rev-vdW-DF2 predicts that a nanosheet of α-tin monoselenide (1-layer slab) (remark: doubtful) has a cleavage energy Ecl of 0.47 J m-2. PBEsol predicts that a N_O center (site 2 of 6) in Ta₃VO₁₀ in Amm2 (10% N-doped) has a total spin magnetic moment of the cell of 1 μ_B and a largest atomic spin magnetic moment of 0.463 μ_B. r2SCAN+rVV10 gives a sheet of α-MoO3 in Pnma (1 layer) a hole effective mass (harmonic mean over directions) of 1.161 m₀. PBEsol gives a V_Pb× center in rocksalt lead(II) telluride in Fm-3m (32-atom simulation cell) a calculated widest band gap in the vicinity of the Fermi level of 0.611 eV and a calculated gap between the highest occupied and lowest unoccupied levels of 0.000 eV. Measurements on undoped PbTe (rock salt, Fm-3m) find a band gap of 0.19 eV (4 K, earlier experiment). PBE predicts that the (110) zincblende indium(III) antimonide surface (d_slab = 7.0 Å) has an ionization potential of 4.60 eV. Experimentally, it has an ionisation energy of 4.77 eV (single crystal, (110) face, photoelectric threshold). PBE gives O substituting for C (next to 2 Hf, 2 Nb and 2 Ta) in HfTaNb2C4 in Cmmm (12.5% O) a density of electronic states g(E) within roughly 0.4 eV on either side of the Fermi level of 0.297 states/eV per atom. PBE predicts that a film, in (11-20) orientation, of Sb (antimony) (≈11 Å thick, Sb → Bi substitution at the outermost Sb sites) has a workfunction of 3.98 eV. revPBE gives the (100) surface of orthorhombic NiGe in Pnma (5.3 Å film) (remark: doubtful: it includes the strain energy of another functional's geometry) a surface energy γ of 1.38 J m-2. WC predicts that a neutral H interstitial in Y2O3 in R-3c (30-atom cell) has a total spin magnetic moment of the cell of 1 μ_B and a largest atomic spin magnetic moment of 0.166 μ_B. PBEsol gives Ta₂CN in P4/mmm a V/N of 10.7 Å³/atom. r2SCAN predicts that a C_N center in layered hexagonal aluminum nitride (1/24 substitution) has a total spin magnetic moment of the cell of 0.998 μ_B and a largest atomic spin magnetic moment of 0.294 μ_B. PBE predicts that Mg₂Sb₃ in P-3m1 has a V/N of 28.2 Å³/atom.